According to MACE-MPA-0+D3(BJ) (machine-learned potential), Ba2TiSnO6 in P4/mmm has a volume of 13.6 A^3/atom.
At the PET-MAD-S 1.6 (machine-learned potential) level, ordered Cd₀.₅Zn₀.₅Se₀.₅Te₀.₅ in R3m, no. 160 shows a lowest zone-centre optic mode frequency (negative when imaginary) of 40.57 cm⁻¹.
According to DFT (LDA), Y₃Sc₂Ga₃N₈ in Cm, no. 8 (constrained to the Y₃Sc₂In₃N₈ lattice) has a m_h* (harmonic average over directions) of 0.483 m₀.
At the DFT (LDA) level, ordered BeZnS₁.₅Se₀.₅ in P3m1, no. 156 shows a m_h* (harmonic average over directions) of 0.484 m₀.
According to DFT-PBEsol, SbFeCTe in Pmn2₁, no. 31 has a magnetic moment per atom of 0.00 μB per atom.
At the DFT (LDA) level, Ga3PAs2 in P3m1 (at 6 GPa) shows an average electron effective mass of 0.17 m₀.
At the DFT (r2SCAN) level, HfZr3O8 in P-42m shows a total (electronic + ionic) dielectric constant of 64.4.
At the LAK level, CuPt-ordered GaAs₀.₅Sb₀.₅ (uniaxially strained by +3% along [0001]) (remark: doubtful) shows an electronic DOS in a window of about ±0.2 eV centered on the Fermi energy of 0.007 states/eV per atom.
At the PET-MAD-S 1.6 (machine-learned potential) level, SiO2 in P6222 (at 5 GPa) shows a volume of 13.2 A^3/atom. As measured, SiO2 (P6222) at ambient pressure has a volume of 13.23 Å³/atom (diffraction).
At the non-SCC DFTB (tight binding) level, BN in F4̄3m, no. 216 (uniaxially strained by -2.4% along [110]) shows a lowest zone-centre optic mode frequency (negative when imaginary) of 858.0 cm⁻¹.
According to PBE+D3, a 2D sheet of Sn₃S₄Se₂ has an E_vac − E_VBM of 6.21 eV.
At the DFT (LDA) level, Cs₂Ni₃P₂I₂ in Fmm2, no. 42 (0.5 GPa) shows a volume of 25.4 A^3/atom.
According to DFT-PBEsol, a 2D sheet of ordered In₀.₅Ga₀.₅Se (ε_biax = +3% in plane) has an EA of 4.58 eV.
At the rev-vdW-DF2 level, TaNO in C2/m shows a m_h* (harmonic average over directions) of 1.134 m₀.
At the HSE06@PBE level, ordered ZnS₀.₅Se₀.₅ in P6₃mc, no. 186 (under biaxial strain of +1% in the (0001) plane) shows a calculated smallest valence-to-conduction band gap at the same k-point of 2.354 eV.
According to DFT (r2SCAN), Y2O3 in P21/m (+0.75% biaxial strain in the (010) plane) has a volume of 13.9 A^3/atom. In experiments on unstrained Y2O3 (Ia-3), the volume is 14.81 Å³/atom (diffraction).